DFT results

At the r2SCAN+D3(BJ) level, LiH4WNS4 (I-4, #82) (remark: without LO-TO splitting) shows an ω_max(Γ) of 3378 1/cm.

According to GGA-PBEsol, Mg4Bi2AsPO12 (Amm2) (remark: without LO-TO splitting) has an ω_max(Γ) of 1088 1/cm.

At the r²SCAN level, Ra2SrCaBr8 (C2/m, #12) (uniaxial [010] strain of +3%) (remark: without LO-TO splitting) shows an ω_max(Γ) of 159 1/cm.

At the GGA-PBEsol level, MgCN2 (R-3m, #166) (+2% (11-20) biaxial strain) (remark: without LO-TO splitting) shows an ω_max(Γ) of 2123 1/cm.

At the GGA-PBEsol level, SrN3F (P2_1/m, #11) (remark: without LO-TO splitting) shows an ω_max(Γ) of 2170 1/cm.

According to HISS, A15 Mo3Sn (Pm-3n) (-3% biaxial strain in the (001) plane, other dimensions held) (remark: without LO-TO splitting) has an ω_max(Γ) of 299 1/cm.

According to r²SCAN, CoPt2 (Immm) (remark: without LO-TO splitting) has an ω_max(Γ) of 190 1/cm.

According to GGA-PBEsol, ScGaAl2N4 (Cm, #8) (remark: without LO-TO splitting) has an ω_max(Γ) of 706 1/cm.

At the SevenNet-l3i5 (machine-learned potential) level, CaTeF6 (C2/m, #12) (remark: without LO-TO splitting) shows an ω_max(Γ) of 501 1/cm.

At the r²SCAN level, NiPtBr6 (R-3, #148) (remark: not the ground state; without LO-TO splitting) shows an ω_max(Γ) of 214 1/cm.

At the HSE12 level, SrMgPtGe2 (I-4m2) (+2.25% biaxial strain in the (001) plane) (remark: without LO-TO splitting) shows an ω_max(Γ) of 280 1/cm.

According to r²SCAN, PbSiO4 (C222_1, #20) (remark: without LO-TO splitting) has an ω_max(Γ) of 1003 1/cm.

At the SevenNet-0 (machine-learned potential) level, Sr6SnPbNF (F-43m, #216) (remark: without LO-TO splitting) shows an ω_max(Γ) of 314 1/cm.

According to PET-OMat-S (machine-learned potential), Y2IrAuC (P4/mmm, #123) (remark: without LO-TO splitting) has an ω_max(Γ) of 858 1/cm.

At the GGA-PBEsol level, YAl3O6 (R3, #146) (uniaxial [0001] strain of +2.25%) (remark: without LO-TO splitting) shows an ω_max(Γ) of 730 1/cm.

According to GFN1-xTB (tight binding), In4N3Sb (Pm) (remark: doubtful: it relaxed to a cell whose proportions differ from the given one's by over 8%; without LO-TO splitting) has an ω_max(Γ) of 438 1/cm.

According to r²SCAN, LiSnBr3 (P2_1/m, #11) (remark: without LO-TO splitting) has an ω_max(Γ) of 329 1/cm.

At the GGA-PBEsol level, Ni2Ge (P6_3/mmc, #194) (biaxially strained by +1% in the (11-20) plane, cell otherwise fixed) (remark: without LO-TO splitting) shows an ω_max(Γ) of 291 1/cm.

At the EAM (force field) level, ZrNi5 (Cmmm) (remark: without LO-TO splitting) shows an ω_max(Γ) of 315 1/cm.

At the HSE level, CaTiCu2Ge (I-4m2, #119) (remark: without LO-TO splitting) shows an ω_max(Γ) of 249 1/cm.

At the CHGNet 0.3.0 (machine-learned potential) level, BaOsO3 (Pm-3m, #221) (at 12 gigapascals) (remark: without LO-TO splitting) shows an ω_max(Γ) of 603 1/cm.

According to r²SCAN, K3PSe3S (Cm, #8) (remark: without LO-TO splitting) has an ω_max(Γ) of 548 1/cm.

According to PET-OMat-S (machine-learned potential), quaternary Heusler MnCoNiSn (F-43m) (remark: without LO-TO splitting) has an ω_max(Γ) of 225 1/cm.

According to r²SCAN, Zr6FeIn2 (P-62m, #189) (remark: without LO-TO splitting) has an ω_max(Γ) of 204 1/cm.

According to vdW-DF, TiIrZn2 (F-43m, #216) (remark: without LO-TO splitting) has an ω_max(Γ) of 241 1/cm.

According to GGA-PBEsol, Ca3In2O6 (I4/mmm) (remark: without LO-TO splitting) has an ω_max(Γ) of 679 1/cm.

At the optB88-vdW level, SrYPb4 (I-4m2, #119) (remark: doubtful: it relaxed to a cell whose proportions differ from the given one's by over 8%; without LO-TO splitting) shows an ω_max(Γ) of 105 1/cm.

At the GGA-PBEsol level, CaInFeF6 (P3m1, #156) (remark: without LO-TO splitting) shows an ω_max(Γ) of 495 1/cm.

According to PET-OMAD-S (machine-learned potential), rock-salt ZrC (Fm-3m) (+3% biaxial strain in the (110) plane) (remark: without LO-TO splitting) has an ω_max(Γ) of 412 1/cm. In the lab, unstrained ZrC (Fm-3m) shows a zone-centre TO phonon of 13 THz (zone-centre optical mode, TO and LO not distinguished).

At the optB88-vdW level, CO2 (C2/c, #15) (remark: without LO-TO splitting) shows an ω_max(Γ) of 2361 1/cm. Measurements on CO2 (alpha-CO2 (cubic), Pa-3) find a highest zone-centre phonon of 2344 cm⁻¹ (film, 65 K, infrared transmission spectroscopy).

At the r²SCAN level, Lu2NbBiO8 (C2) (remark: without LO-TO splitting) shows an ω_max(Γ) of 778 1/cm.

According to r²SCAN, BaAl2SiSe6 (P1, #1) (+2.4% (010) biaxial strain) (remark: without LO-TO splitting) has an ω_max(Γ) of 435 1/cm.